Calculated properties

Rb4OBr2 (I4/mmm) | DFT (PBE) | formation energy: -1.41 eV per atom
triclinic CuRb2P3S9 (P1) | r2SCAN meta-GGA | mass density: 2.41 g cm⁻³ | ΔE vs. competing phases: 34 meV/atom | E_coh per atom: 3.44 eV per atom
Sr5Mn5O13 (P4/m), double counting: following, kelvin: 600 | PBEsol+DMFT at 600 K | magnetic-ion contribution to the states at the poorer edge of that gap: 60 %
monoclinic MnNi3Cl8 (P2/m) | r2SCAN+U | calculated smallest direct gap: 2.68 eV
monoclinic MnGeO3 (P2_1/c) | r2SCAN+U | mean atomic volume: 10.7 Å^3/atom; vs measured: MnGeO3 (Pbca): volume 12.20 Å³/atom (diffraction)
monoclinic HgTl4SeS2 (Cc) | r2SCAN+rVV10 | mean atomic volume: 27.4 Å^3/atom
monoclinic In2BaO4 (P2_1/m) | DFT (PBEsol) | net spin moment: 0.00 μB per atom
tetragonal ZnRhMn2 (I4/mmm) | r2SCAN meta-GGA | maximum local magnetic moment: 3.87 μB | saturation magnetization: 0.00 T | absolute value of the spin polarization at E_F: 0.0 % | magnetic energy difference ΔE = E_other − E_FM (lowest-energy other order): -55.9 meV per magnetic atom
monoclinic SiPS2 (P2/m) | r2SCAN+rVV10 | net spin moment: 0.00 μB per atom
orthorhombic TlAgMg2 (Cmcm) | r2SCAN meta-GGA | mean atomic volume: 21.6 Å^3/atom
orthorhombic MoKF4 (Fdd2) | r2SCAN meta-GGA | mass density: 3.92 g cm⁻³ | ΔE vs. competing phases: 96 meV/atom | E_coh per atom: 4.38 eV per atom
cubic FeNaO3 (Pm-3m) | r2SCAN meta-GGA | mass density: 4.15 g cm⁻³ | ΔE vs. competing phases: 159 meV/atom | E_coh per atom: 4.19 eV per atom | density of states at the Fermi level: 0.27 per eV per atom
NiMnF4 (I41md) | r2SCAN meta-GGA | formation energy: -2.57 eV per atom
tetragonal HfLuAs2 (P-4m2) | r2SCAN meta-GGA | mean atomic volume: 28.7 Å^3/atom
orthorhombic HgCuTlTe2 (Pnma) | r2SCAN+rVV10 | mass density: 8.38 g cm⁻³ | ΔE vs. competing phases: 51 meV/atom | E_coh per atom: 2.60 eV per atom
tetragonal CoBa2SbO6 (P4mm) | HSE06 hybrid DFT | net spin moment: 0.00 μB per atom
beta-MnO2 (P42/mnm) | HSE06 hybrid DFT | maximum local magnetic moment: 2.52 μB | saturation magnetization: 0.00 T | magnetic energy difference ΔE = E_other − E_FM (lowest-energy other order): -31 meV per magnetic atom; vs measured: ordered moment 2.34 μB (rutile, for Mn, neutron scattering)
Cr5RuB4 (P4/m) | DFT (PBE) | modulus of elasticity in shear: 183 GPa | modulus of elasticity: 456 GPa
tetragonal CoCsP (P4/nmm) | r2SCAN+rVV10 | formation energy: -0.49 eV per atom
BeAl2VO6 (Pna21) | r2SCAN+U (remark: the magnetic order is undecided) | net spin moment: 0.00 μB per atom
cubic MgCaCs2Cl6 (Fm-3m) | HSE06 hybrid DFT | calculated smallest direct gap: 6.84 eV
orthorhombic HgAgSCl (Pbam) | r2SCAN+D3 | formation energy: -0.49 eV per atom
triclinic Mn3Pr4GeO12 (P-1) | HSE06 hybrid DFT (remark: 4f levels left out) | calculated smallest direct gap: 1.91 eV
TlAu3Se2 (P-3m1) | HSE06 hybrid DFT | calculated band-gap energy: 1.43 eV